With MS2, we obtain for tetragonal pentavanadium trisilicide (I4/mcm, #140) a ΔE$_{f}$ of -0.53 eV/atom. Measurements on it find a formation enthalpy of -0.512 eV/atom.
With r²SCAN, we obtain for C15 Pt$_{2}$Gd a net spin moment of 2.38 Bohr magnetons per atom. When it is measured, the saturation moment per atom is 2.26 μB.
Calculations on monoclinic Pb$_{2}$Nb$_{2}$O$_{15}$Se$_{4}$ (C2/c, #15) (single point on the r2SCAN geometry) with HSE06 with spin-orbit coupling yield a theoretical E$_{g}$ (direct) of 3.85 eV.
Calculations on cubic perovskite potassium metatantalate with r²SCAN+rVV10 yield an energy required to separate the solid into free neutral atoms of 6.55 eV/atom.
Calculations on H-phase Ti$_{2}$CS with revTPSS yield an isotropic shear modulus of 143 GPa, an effective isotropic Young modulus Y of 342 GPa, a Poisson's ratio of a randomly oriented polycrystal of 0.197, an elastic constant C$_{11}$ of 347 GPa, an elastic constant C$_{12}$ of 99.0 GPa and an elastic constant C$_{13}$ of 108 GPa. As measured, it has a shear modulus of 125 GPa (hexagonal 211 MAX phase, ceramic, 300 K, ultrasonic echo-pulse), a Young's modulus of 292 GPa (hexagonal MAX phase, polycrystal, 298 K, sound velocities) and a Poisson's ratio of 0.16 (ultrasonic pulse-echo sound velocities).
With MS2, we obtain for kamiokite (Mo$_{3}$Fe$_{2}$O$_{8}$) a lattice constant a of 5.761 Å and a lattice constant c of 9.993 Å. When it is measured, a = 5.781, c = 10.06 Å (kamiokite).
Calculations on cubic strontium dichloride with revTPSS yield an isotropic shear modulus of 14.7 GPa, an effective isotropic Young modulus Y of 38.8 GPa, a Poisson's ratio of a randomly oriented polycrystal of 0.316, an elastic constant C$_{11}$ of 69.4 GPa, an elastic constant C$_{12}$ of 18.1 GPa and an elastic constant C$_{13}$ of 18.1 GPa. As measured, SrCl2 (Fm-3m) has a shear modulus of 16.1 GPa (fluorite), a Poisson's ratio of 0.327 (fluorite, single crystal, 298 K, isotropic Hill average from single-crystal elastic constants, Brillouin scattering), a C11 of 70.2 GPa (195 K, ultrasonic pulse echo) and a C12 of 16.4 GPa.
With rev-vdW-DF2, we obtain for B2 CdTm a volume of 24.5 Å³/atom. When it is measured, the volume is 24.21 Å³/atom (diffraction).
With vdW-DF-cx, we obtain for cubic Laves phase Ir$_{2}$Nd a lattice constant a of 7.608 Å. As measured, Ir2Nd (Fd-3m) has a = 7.605 Å (C15 Cu2Mg type).
With HSEsol, we obtain for jadarite LiNaHSiB$_{3}$O$_{8}$ a volume of 9.7 Å³/atom. In the lab, it shows a volume of 9.90 Å³/atom (298 K, diffraction).
Calculations on L12 Pt$_{3}$Lu (Pm$\bar{3}$m, #221) with HSEsol yield a volume of 16.1 Å³/atom. Measurements on it find a volume of 16.33 Å³/atom (diffraction).
With HSEsol, we obtain for zircon-type gadolinium orthovanadate a theoretical VBM–CBM gap of 4.62 eV.
Calculations on ε-iron monosilicide with optB88-vdW yield a volume of 11.1 Å³/atom.
Calculations on helvine (Mn$_{4}$Be$_{3}$Si$_{3}$O$_{12}$S) with r²SCAN0 yield an isotropic shear modulus of 49.8 GPa, an effective isotropic Young modulus Y of 132 GPa, a Poisson's ratio of a randomly oriented polycrystal of 0.328, an elastic constant C$_{11}$ of 182 GPa, an elastic constant C$_{12}$ of 102 GPa and an elastic constant C$_{13}$ of 102 GPa.
With PBE+D3, we obtain for D022 titanium trialuminide a lattice constant a of 3.795 Å and a lattice constant c of 8.496 Å. In the lab, TiAl3 (I4/mmm) shows a = 3.854, c = 8.584 Å (DO22, powder diffraction).
With vdW-DF3-opt2, we obtain for hexagonal chromium gallium carbide (P6$_{3}$/mmc, #194) a Cr spin moment of 0.46 Bohr magnetons.